DFT results

BLYP gives Mg2TiGeO6 (R3) ((0001) biaxial strain, ε∥ = +1%, ε⊥ = 0) a calculated band-gap energy of 3.05 eV.
DFT (r2SCAN) predicts that LiSbSe2 (I41/amd) (+0.75% (100) biaxial strain) has a volume per atom of 23.2 Å³ per atom.
r²SCAN+D4 predicts that NaInBr4 (P3m1) has a volume per atom of 27.6 Å³ per atom. Experimentally, NaInBr4 (P212121) has a volume of 32.80 Å³/atom (diffraction).
DFT (PBE) predicts that Ru3NiSi8 (Pmmm) (lattice fixed to that of Co3NiSi8) has a DOS within ~0.4 eV of EF of 0.336 states/eV per atom.
DFT (PBEsol) predicts that Pd3IrPt2Ge3 (Pm) (-3% (010) biaxial strain) has a DOS within ~0.2 eV of EF of 0.302 states/eV per atom and a direction-averaged in-plane stress σip (positive for tension) of -6.674 GPa.
HSE06@PBE gives silicon(IV) oxide (P41212) (at p = 5 GPa) a calculated band-gap energy of 7.68 eV. Measurements on SiO2 (amorphous, fused silica) at ambient pressure find a band gap of 9.0 eV (298 K).
DFT-LDA predicts that GeBiSb3Te7 (P3m1) has a volume per atom of 30.7 Å³ per atom.
DFT (r2SCAN) gives CaPb2 (P63/mmc) a DOS within ~0.2 eV of EF of 0.377 states/eV per atom.
MACE-MPA-0 (machine-learned potential) gives CoAgSn2 (Pmn21) a Voigt–Reuss–Hill shear modulus of 18.94 GPa and a modulus of elasticity (Hill average) of 51.84 GPa.
DFT (PBE) gives Dy3Cr3B (Fdd2) an E_form of 0.43 eV per atom.
DFT (r2SCAN) predicts that Sr2SnZrS2O4 (I4/m) (remark: doubtful) has a directional harmonic mean hole mass ⟨1/mh*⟩⁻¹ of 1.408 m₀.
rigid-ion Morse (force field) predicts that zirconium titanate (P2/c) (+2% (010) biaxial strain) has a volume per atom of 13.1 Å³ per atom.
DFT (r2SCAN) predicts that rock-salt SrSe (Fm-3m) (at 1 GPa) has a volume per atom of 30.3 Å³ per atom. In experiments on SrSe (Fm-3m) at ambient pressure, the volume is 30.23 Å³/atom (diffraction).
PET-OMat-S (machine-learned potential) gives Hf3Ti2NbN6 (Amm2) (remark: without LO-TO splitting) a highest-frequency Γ mode without LO–TO splitting of 678 cm⁻¹.
DFT (PBE) predicts that Li6MgO4 (P63mc) has a volume per atom of 9.3 Å³ per atom.
PET-MAD-S 1.6 (machine-learned potential) gives InAlPSb (P3m1) a stiffness matrix element C44 of 22.22 GPa, a Poisson's ratio (Hill) of 0.288, a HV (empirical estimate) of 4.236 GPa, a longitudinal sound velocity vl (polycrystalline) of 4.604 km s⁻¹, a polycrystalline shear wave velocity of 2.511 km s⁻¹ and a θD from elastic constants of 276.3 K.
DFT-LDA predicts that EuAl2Si2 (P-3m1) has a net spin moment of 1.37 μB per atom. When EuAl2Si2 (P-3m1) is measured, the saturation moment per atom is 1.4 μB (single crystal, in a saturating field, 2 K, SQUID magnetisation).
DFT (PBE) gives Si6CSn5 (Cm) (+1.2% uniaxial strain along [100]) a volume per atom of 22.4 Å³ per atom.
LAK gives In3Ga2P2As3 (R3m) a calculated band-gap energy of 0.73 eV.
DFT (PBEsol) gives SnGeO4 (Pnc2) (remark: without LO-TO splitting) a highest-frequency Γ mode without LO–TO splitting of 746 cm⁻¹.
revPBE+D3(BJ) predicts that a sheet of Sb2S3 (remark: doubtful) has a directional harmonic mean hole mass ⟨1/mh*⟩⁻¹ of 0.455 m₀.
DFT (PBE) gives FePd2Pt (Fmmm) (FM) a volume per atom of 14.7 Å³ per atom.
revPBE+D3(BJ) predicts that Mg2CdZnO4 (Pm) has an electron effective mass m* of 0.26 m₀.
GW (G₀W₀@PBE) gives Tl2As2SnS6 (P-3) (+2.4% (0001) biaxial strain) a calculated Eg (direct) of 1.455 eV. Experimentally, unstrained Tl2As2SnS6 (P-3) has a band gap of 1.68 eV (powder, diffuse reflectance).